Calculated properties

crystal	symmetry	case	theory	result	measured
ZrSc2N3	C2/m, monoclinic	-	DFT-r2SCAN	bulk elastic modulus 229 GPa	-
In2CdGeN4	I-42m, tetragonal	-	r2SCAN+rVV10	density 6.88 g/cm³; formation energy with respect to competing phases 12 meV atom⁻¹; cohesive energy Ec 3.88 eV per atom	-
Ce3GeTe2	C2/m, monoclinic	-	DFT-r2SCAN	density 6.42 g/cm³; formation energy with respect to competing phases -22 meV atom⁻¹; cohesive energy Ec 4.93 eV per atom; DOS(EF) 0.49 per eV per atom	-
wurtzite-derived CdGeN2	-	(100) facet	r2SCAN+rVV10	surface formation energy 1.7 J m⁻²	-
Sc4SiTe3	P2/c, monoclinic	-	DFT-r2SCAN	plasma energy ħω_p (r2SCAN) 2.79 eV; ρ(300 K) for 8 nm × 8 nm wire from r2SCAN 49.1 μΩ cm; phonon-limited resistivity at 77 K from the Ziman formula (r2SCAN) 5.28 μΩ cm; Drude mean free time of electrons at 300 K from the r2SCAN functional 17.7 fs; phonon-limited (1/ρ)(dρ/dT) at T = 300 K from r2SCAN 0.369 % per K; ratio of the largest to the smallest principal resistivity calculated with r2SCAN 2.33	-
Sc4GeTe3	Pm-3m, cubic	spin-orbit: if heavy	the Boltzmann equation for a metal (on r2SCAN's electron-phonon coupling, with PBEsol's spin-orbit correction)	resistivity due to electron-phonon scattering at 300 K 33.56 μΩ cm; r2SCAN electron-phonon resistivity at 300 K in the lowest-resistivity direction, including any SOC correction 33.56 μΩ cm; ratio of worst-direction to best-direction resistivity in r2SCAN, after any SOC correction 1.00; electron λ_mfp (300 K, r2SCAN, any SOC correction applied) 5.6 nm; r2SCAN Drude scattering time τ of electrons at 300 K, including any SOC correction 9.2 fs; r2SCAN resistivity of a square wire of width 8 nm at 300 K, including any spin-orbit correction 44.7 μΩ cm	-
GaInAg2O4	P2/m, monoclinic	(100) facet	DFT-r2SCAN	surface formation energy 0.8 J m⁻²	-
thortveitite-type V2Cd2O7	-	-	r2SCANh	calculated band-gap energy 3.8 eV	-
Ca3Cu2As4O16	P1, triclinic	-	r2SCAN's bands fitted to HSE06's (with spin-orbit coupling)	band gap used in the calculation (HSE06 with spin-orbit coupling) 2.12 eV	-
SrZnB2O5	C2	-	DFT-HSE06	calculated band-gap energy 5.5 eV	-
BeCd4Se5	I-4, tetragonal	temperature: 300, mass of: Cd, mass: 200.6	Boltzmann equation in PET-MAD, on a structure that the potential relaxed and DFT didn't, with Cd's mass set to 200.6	orientationally averaged κph at T = 300 K from the BTE with a machine-learned force field and an artificial mass for one element 3.60 W/mK; maximum directional κ_lat at T = 300 K from the phonon BTE with an ML potential and an artificial mass for one element 3.63 W/mK; lowest directional κL at 300 K from the phonon Boltzmann transport equation using a machine-learning interatomic potential, with one element's mass modified 3.53 W/mK; ratio of κph along the most conductive direction to that along the least conductive at 300 K with one element assigned a different mass (Boltzmann transport, ML force field) 1.03; isotopically pure κ_lat at 300 K (orientational average, phonon BTE, machine-learned force field, mass substitution on one element) 3.69 W/mK; MLIP-BTE average phonon linewidth normalized by frequency at 300 K with mass substitution on one element 1.40 %	-
V12O29	C2/m, monoclinic	-	r2SCAN+U	bulk elastic modulus 81 GPa	-
spinel LiTi2O4	Fd-3m	(311) surface	DFT-r2SCAN	surface formation energy 1.3 J m⁻²	-
Sc2In4O9	P-3c1	-	DFT-HSE06	calculated minimum direct band gap 4.19 eV	-
RuTa2	I4/mmm, tetragonal	(110) facet	DFT-PBEsol	vacuum work function 4.6 eV	-
RuCoMn6	Cmmm, orthorhombic	-	DFT-r2SCAN	calculated band-gap energy 0.0 eV	-
In2Li3	R-3m, rhombohedral	-	DFT-r2SCAN	density 4.40 g/cm³; formation energy with respect to competing phases -7 meV atom⁻¹; cohesive energy Ec 2.28 eV per atom; DOS(EF) 0.20 per eV per atom	-
Pb3La5C	P6_3/mcm, hexagonal	-	DFT-r2SCAN	density 7.86 g/cm³; formation energy with respect to competing phases 37 meV atom⁻¹; cohesive energy Ec 4.67 eV per atom; DOS(EF) 0.74 per eV per atom	-
BaCa2Ge4	Immm	-	DFT-r2SCAN	V/N 26 Å3/atom	-
Zr5N2	C2/c, monoclinic	(010) facet	DFT-r2SCAN	surface formation energy 2.1 J m⁻²	-
T2-Al2MgC2	-	-	DFT-r2SCAN	V/N 11 Å3/atom	volume 11.49 Å³/atom (298 K, diffraction)
Nb3LiO8	P2_1/c, monoclinic	temperature: 300	DFT-HSE06	BTE-calculated κ_latt in the direction of easiest heat flow at 300 K (DFT-HSE06) 3.07 W/mK; average isotopically pure lattice thermal conductivity at 300 K (BTE, HSE06) 2.44 W/mK; 4-phonon scattering normalised by total scattering for heat-transporting modes at 300 K (phonon Boltzmann equation, HSE06 hybrid DFT) 8.9 %; cutoff MFP giving half of the total lattice thermal conductivity at 300 K by the BTE with the HSE06 hybrid functional 19.4 nm; aa component of the lattice thermal conductivity tensor at 300 K (phonon Boltzmann equation, DFT-HSE06) 2.20 W/mK; bb component of the lattice thermal conductivity tensor at 300 K (BTE with HSE06 force constants) 3.07 W/mK	-
UNd3O6Cl3	P6_3/m, hexagonal	-	r2SCAN+rVV10	V/N 16 Å3/atom	-
Zn3LuN3	P6_3/mmc, hexagonal	-	DFT-r2SCAN	enthalpy of formation -0.6 eV per atom	-